Simulation summary

Crystal, Symmetry, Case, Functional, Remark, Result, observed
ordered Sn0.6Si0.4, "R3m, rhombohedral", -, N12, -, formation energy 0.15 eV per atom, -
In2ZrCl6, R-3, -, r2SCAN+rVV10, doubtful: the result may have an error that comes from the set-up or the analysis, electron effective mass 1.82 electron masses, -
Ni2In-type Mn2Sn, "P6_3/mmc, hexagonal", FM spin arrangement, r2SCAN-L, -, magnetic moment 2.05 μB per atom, Mn2Sn (P63/mmc): saturation moment per atom = 0.9 μB
SiO2, "Ia-3d, cubic", (111) plane strained biaxially by +0.75%, DFT-PBEsol, without LO-TO splitting, highest zone-center phonon 1185 cm⁻¹, "unstrained SiO2 (rutile (stishovite), P42/mnm): highest zone-centre phonon = 967 cm⁻¹ (Raman scattering)"